{"formula": "tetragonal In2AsSb", "sg": "P-4m2, #115", "xc": "r²SCAN", "density ρ [g cm⁻³]": 5.565, "mean nearest-neighbour (NN) spacing [Å]": 2.715}
{"formula": "CsBrF6", "sg": "R-3m", "xc": "rSCAN", "theoretical band gap E_g [eV]": 4.45}
{"formula": "trigonal NaLi2AcSb2", "sg": "P-3m1, #164", "xc": "mBEEF", "directionally averaged hole effective mass (harmonic mean) [mₑ]": 0.305}
{"formula": "trigonal Hg3Zn3S2Se4", "sg": "P3m1, #156", "xc": "r²SCAN", "elastic stiffness constant C33 [GPa]": 113.8, "elastic stiffness constant C44 [GPa]": 15.40, "ν_H": 0.352, "longitudinal wave velocity of the polycrystalline aggregate [km/s]": 3.594, "aggregate shear-wave velocity V_S [km/s]": 1.719, "Debye temperature from elastic constants [K]": 196.9}
{"formula": "Cs2NbO3F", "sg": "I4mm", "case": "on the lattice of Rb2NbO3F", "xc": "DFT-LDA", "directionally averaged hole effective mass (harmonic mean) [mₑ]": 1.553}
{"formula": "triclinic Hg2Cd2S2TeSe", "sg": "P1, #1", "xc": "GGA-PBEsol", "relative energy E_rel (reference: R3m ordering) [meV atom⁻¹]": -6.876}
{"formula": "monoclinic Ga3Al3Sb2PAs3", "sg": "Cm, #8", "case": "ε_[100] = -1.5%, uniaxial", "xc": "HSE", "lattice parameter a [Å]": 6.985, "unit-cell edge length b [Å]": 12.35, "c-axis lattice parameter [Å]": 7.083, "density ρ [g cm⁻³]": 4.530, "mean nearest-neighbour (NN) spacing [Å]": 2.446, "shortest bond length from P to its first coordination sphere [Å]": 2.355}
{"formula": "triclinic C22H14", "sg": "P-1, #2", "case": "external pressure of 2 GPa", "xc": "SCAN+rVV10", "volume [Å3/atom]": 8.0, "experiment": "C22H14 (P-1) at ambient pressure: volume = 9.94 Å³/atom (200 K, diffraction)"}
{"formula": "cubic ScCu5", "sg": "F-43m, #216", "xc": "r²SCAN", "volume [Å3/atom]": 13.2}
{"formula": "CsRbCa2As2", "sg": "P4mm", "xc": "DD-r²SCANH", "theoretical band gap E_g [eV]": 2.46}
{"formula": "monoclinic Sc5Co", "sg": "C2/m, #12", "case": "(001) plane strained biaxially by +1%", "xc": "GGA-PBEsol", "volume [Å3/atom]": 20.9}
{"formula": "triclinic Mg3ZnAl2P2N8", "sg": "P1, #1", "xc": "r²SCAN", "theoretical minimum direct band gap [eV]": 3.701}
{"formula": "tetragonal AgAu2InBi2", "sg": "P-4m2, #115", "xc": "WC", "volume [Å3/atom]": 25.3}
{"formula": "Nb4Te5S3", "sg": "Cm", "xc": "HSE", "theoretical band gap E_g [eV]": 0.00}
{"formula": "monoclinic YV2O6", "sg": "C2/m, #12", "xc": "SevenNet-0 (machine-learned potential)", "remark": "doubtful: it relaxed to a cell whose proportions differ from the given one's by over 8%; without LO-TO splitting", "highest Γ-point phonon frequency [cm-1]": 913}
{"formula": "rhombohedral Pb4S2SeTe", "sg": "R3m, #160", "case": "R3m ordering, 10% unlike pairs", "xc": "SevenNet-0 (machine-learned potential)", "incompressibility [GPa]": 44}
{"formula": "monoclinic Bi5GeS5", "sg": "C2/m, #12", "xc": "DFT-LDA", "ΔE_f [eV/atom]": -0.25}
{"formula": "orthorhombic Li5MnPt6", "sg": "Immm, #71", "case": "magnetic ordering: ferromagnetic", "xc": "r²SCAN", "magnetic moment [μB per atom]": 0.36}
{"formula": "Ba2CuInO3S", "sg": "P4/nmm", "case": "+4.5% shear strain between [110] and [001]", "xc": "HSE", "remark": "doubtful: the cells may differ in a second way, such as a distortion that only some of them made, so their differences needn't come from the stated change", "theoretical minimum direct band gap [eV]": 1.700}
{"formula": "monoclinic AgCNS", "sg": "C2/c, #15", "case": "ε_[100] = -1.5%, uniaxial", "xc": "r²SCAN", "electron effective mass [mₑ]": 0.66}
{"formula": "tetragonal Hf4TaN4", "sg": "I4/m, #87", "xc": "GGA-PBEsol", "density of states N(E) averaged over approximately E_F ± 0.2 eV [states/eV per atom]": 0.293, "shear modulus (VRH average) [GPa]": 155.6, "modulus of elasticity (Hill average) [GPa]": 390.0, "elastic stiffness constant C11 [GPa]": 514.4, "elastic stiffness constant C12 [GPa]": 185.9, "elastic stiffness constant C13 [GPa]": 111.6}
{"formula": "trigonal Ti3STe5", "sg": "P3m1, #156", "case": "(0001) plane strained biaxially by +1%", "xc": "HSE06+D3(BJ)", "theoretical band gap E_g [eV]": 0.00}
{"formula": "monoclinic MgSiO3", "sg": "P2_1/c, #14", "case": "(100) plane strained biaxially by +1%", "xc": "r²SCAN+D3(BJ)", "volume [Å3/atom]": 10.4, "experiment": "unstrained MgSiO3 (Pbca): volume = 10.41 Å³/atom (diffraction)"}
{"formula": "monoclinic C25H23NO", "sg": "C2, #5", "xc": "PBEsol+D3", "remark": "doubtful", "electron effective mass [mₑ]": 1.93}